HfTiTa2Nb2C6 in P3m1, +2.4% uniaxial strain along [0001]; PBEsol; cell volume per atom 11.1 A^3/atom
WNbO4 in Cmmm; LDA; cell volume per atom 11.3 A^3/atom
GeSi2N4 in Cc, -1.5% equibiaxial strain in (001); GFN1-xTB (tight binding); cell volume per atom 10.7 A^3/atom
manganese tetraboride (MnB4) in Immm, alternating spin-up and spin-down (110) planes; LDA; cell volume per atom 7.0 A^3/atom; vs expt.: MnB4 (C2/m): volume 7.33 Å³/atom (diffraction)
GaInAsBi in R3m; PBE; cell volume per atom 31.5 A^3/atom
gallium monophosphide (GaP) in R-3m; rVV10; cell volume per atom 21.3 A^3/atom; vs expt.: GaP (F-43m): volume 20.24 Å³/atom (diffraction)
AlBNP in Cm, +0.5% uniaxial deformation along [001]; r²SCAN; cell volume per atom 12.0 A^3/atom
trigonal elemental selenium in P3_221, +0.8% equibiaxial strain in (0001); optB88-vdW; cell volume per atom 26.5 A^3/atom; vs expt.: unstrained Se (P3221): volume 27.10 Å³/atom (diffraction)
Mg5SSe3Te in Imm2; PET-OMat-S (machine-learned potential); cell volume per atom 27.5 A^3/atom
NbWSi4 in C2/m; PBE; cell volume per atom 14.2 A^3/atom
W3MoO12 in P4; r²SCAN; cell volume per atom 13.5 A^3/atom
InGa2P2Sb in Imm2; PET-OMat-S (machine-learned potential); cell volume per atom 25.4 A^3/atom
D022 VPd3; PBEsol; cell volume per atom 14.0 A^3/atom; vs expt.: volume 14.34 Å³/atom (diffraction)
TiSi3Ge4 in P-43m; SevenNet-0 (machine-learned potential); cell volume per atom 22.9 A^3/atom
Tl3I2Br in P-6m2; LDA; cell volume per atom 37.3 A^3/atom
MgPt3N3F3 in Pm, -3% biaxial strain in the (001) plane; PET-MAD-S 1.6 (machine-learned potential); cell volume per atom 12.9 A^3/atom